Calculated properties

[GFN1-xTB (tight binding)] Mo₂S₃Se in P3m1, uniaxial [11̄00] strain of -0.5% (remark: doubtful: it relaxed to a cell whose proportions differ from the given one's by over 8%): volume = 18.4 Å³/atom
[SevenNet-0 (machine-learned potential)] PbB2GeO6 in R-3: volume = 11.4 Å³/atom
[PET-OMat-S (machine-learned potential)] In2AlAsSb2 in F222, -1.5% biaxial strain in the (001) plane: volume = 24.7 Å³/atom
[LDA] Ge2SnMgO4 in P4mm, at 6 GPa: volume = 12.8 Å³/atom
[PET-OMat-S (machine-learned potential)] NbWSi in P-62m: volume = 15.7 Å³/atom
[PBE+D3(BJ)] hexagonal Li₃Sb: volume = 18.5 Å³/atom; vs measured: volume = 19.88 Å³/atom (diffraction)
[LDA] ZrSe2 in P-3m1, at 2 GPa: volume = 22.4 Å³/atom
[vdW-DF2] Pb₂NiN₂ in I4/mmm: volume = 20.3 Å³/atom
[MACE-MPA-0 (machine-learned potential)] Heusler YAu₂In: volume = 21.6 Å³/atom; vs measured: volume = 20.47 Å³/atom (diffraction)
[rigid-ion Morse (force field)] Sn₃GeO₈ in Cmmm: volume = 11.3 Å³/atom
[r2SCAN] alpha-Sn in Fd-3m: volume = 35.4 Å³/atom; vs measured: volume = 34.19 Å³/atom (diffraction)
[LDA] AlP in R-3m, at 12 GPa: volume = 18.4 Å³/atom
[r2SCAN] K₄MoCO₆ in C2: volume = 16.9 Å³/atom
[revPBE+D3(BJ)] GaBNP in P6̄m2, uniaxial [112̄0] strain of +0.8%: volume = 14.2 Å³/atom
[LDA] nickeline (NiAs) in P6₃/mmc: volume = 13.6 Å³/atom; vs measured: volume = 14.07 Å³/atom (diffraction)
[r2SCAN] Ba₃Al₂Si₂ in Immm, (001) in-plane biaxial strain of -0.5%: volume = 31.3 Å³/atom; vs measured: unstrained Ba3Al2Si2 (Immm): volume = 29.86 Å³/atom (diffraction)
[rev-vdW-DF2] MgGeSn₄O₆ in P4mm, 3 GPa: volume = 15.5 Å³/atom
[SevenNet-0 (machine-learned potential)] LuHf2Zr in Pmm2: volume = 24.0 Å³/atom
[r2SCAN] Ti4CoNi3Si4 in Pm: volume = 12.9 Å³/atom
[PBE] PdNiSi in P3m1: volume = 13.4 Å³/atom
[MACE-MPA-0 (machine-learned potential)] CuCdZn₂O₄ in Pm: volume = 14.2 Å³/atom
[SevenNet-l3i5 (machine-learned potential)] SrCaTi2O6 in Fm-3m: volume = 12.0 Å³/atom
[PBEsol] WTaO4 in I-4m2, at 12 GPa, started as I-4m2: volume = 10.6 Å³/atom
[r2SCAN] Mn₂SeTe in P6̄m2: volume = 22.0 Å³/atom
[SevenNet-0 (machine-learned potential)] Rb₂LiFeF₆ in P3̄m1: volume = 16.4 Å³/atom; vs measured: Rb2LiFeF6 (R-3m): volume = 14.37 Å³/atom (diffraction)
[PBEsol] MgZnPI in P3m1, (0001) in-plane biaxial strain of +1.6%: volume = 28.5 Å³/atom
[r2SCAN] Hg4S3Se in P3m1: volume = 26.9 Å³/atom
[PBE+D3(BJ)] InAl₂As₂Sb in Imm2: volume = 26.5 Å³/atom
[LDA] Cd₂Ga₂O₅ in P3̄m1, 2 GPa: volume = 11.0 Å³/atom
[r2SCAN] V₂O₅ in I4/mmm, 2.5 GPa: volume = 15.0 Å³/atom; vs measured: V2O5 (Pmmn) at ambient pressure: volume = 12.91 Å³/atom (diffraction)
[PBEsol] CdMnTe₂ in Cm, uniaxial [010] strain of +1.2%: volume = 31.8 Å³/atom
[PBEsol] TaNbIn₂Se₄ in P6̄m2, 4.5 GPa: volume = 21.3 Å³/atom